Calculated properties

AlCoRuTa in No. 47 was studied in r2SCAN, where its cell volume per atom equals 13.9 Å^3/atom.
BiInKCs in No. 160 (at p = 1.5 GPa) was studied in PBEsol, where its cell volume per atom equals 38.4 Å^3/atom.
MnRb3O4 in No. 121 was studied in HSE06, where its cell volume per atom equals 21.1 Å^3/atom.
Within r2SCAN, B20 FeSi is found to have a cell volume per atom of 10.7 Å^3/atom.
Within EAM (force field), Au4Pt4Zr in No. 139 is found to have a cell volume per atom of 17.0 Å^3/atom.
As measured, Lu2Si2O7 (C2/m) at ambient pressure has a volume of 12.51 Å³/atom (293 K, diffraction). Lu2Si2O7 in No. 12 (at p = 4.5 GPa) was studied in PET-OMAD-S (machine-learned potential), where its cell volume per atom equals 12.3 Å^3/atom.
Ti5Ni3 in P4/mmm (+2.4% biaxial strain in the (001) plane) was studied in PBEsol, where its cell volume per atom equals 14.0 Å^3/atom.
Within PBEsol, AlZnV4C2 in No. 187 (uniaxial strain ε = +2% along [1-100]) is found to have a cell volume per atom of 11.8 Å^3/atom.
As measured, unstrained In2Ge2O7 (C2/m) has a volume of 12.54 Å³/atom (diffraction). Within PET-OMAD-S (machine-learned potential), In2Ge2O7 in Fd-3m (+0.75% biaxial strain in the (111) plane) is found to have a cell volume per atom of 10.6 Å^3/atom.
Within BEEF-vdW, W3Ta2Ge in No. 65 is found to have a cell volume per atom of 16.6 Å^3/atom.
MoTa6 in No. 139 was studied in WC, where its cell volume per atom equals 17.4 Å^3/atom.
InFeRuTa in No. 216 was studied in LAK, where its cell volume per atom equals 15.7 Å^3/atom.